First-principles data

Formula; Space group; System; Theory; Remark; Result; experiment
rutile HfO₂; -; -; WC; -; average volume per atom 12.4 Å^3/atom; HfO2 (P21/c): volume = 11.53 Å³/atom (diffraction)
monoclinic barium titanium oxide (BaTi₂O₅); C2; biaxial ε∥ = -3.6%, (100) plane; PET-OMat-S+D3(BJ) (machine-learned potential); -; "strain-induced change in total energy 26.04 meV atom⁻¹; average in-plane stress (tensile positive) -9.867 GPa"; -
rhombohedral indium phosphide (InP); R-3m; -; DFT-LDA; -; theoretical Eg (direct) 0.246 eV; InP (cubic (-43m), F-43m): band gap = 1.35 eV
ReO3-type WO₃; -; ε = -3% along [110], all other strain components zero; GW (G₀W₀@PBE); -; theoretical energy band gap 1.09 eV; unstrained WO3 (P21/c): band gap = 2.7 eV (indirect)
aluminum iodide (AlI₃); -; 2D slab, in-plane εxx = εyy = +2%; r²SCAN; -; theoretical Eg (direct) 2.989 eV; -
HgGeI4; -; sheet; GGA-PBEsol; without LO-TO splitting; top zone-centre optical mode 170 cm^-1; -
monoclinic Si₅GeN₈; Cc; under +2.25% shear between [001] and [010]; PBE+D3(BJ); -; theoretical Eg (direct) 4.309 eV; -
monoclinic GeSiO₄; C2; uniaxially strained by +1.5% along [001]; GGA-PBEsol; -; "strain-induced change in total energy 0.121 meV atom⁻¹; uniaxial stress (tension positive) 0.169 GPa"; -
YAlO3; R32; -; vdW-DF-cx; -; average volume per atom 11.5 Å^3/atom; YAlO3 (P63/mmc): volume = 12.34 Å³/atom (diffraction)
ZnLu2S4; -; sheet; HSE; doubtful; conduction band minimum below the vacuum level 6.29 eV; -
monoclinic Al₈As₇Sb; Pm; -; vdW-DF-C09; doubtful: it includes the strain energy of another functional's geometry; enthalpy of formation -0.42 eV atom⁻¹; -
vacancy-ordered double perovskite Cs2PtCl6; Fm-3m; -0.75% biaxial strain in the (001) plane; GGA-PBEsol; -; electron band mass 0.81 m_e; -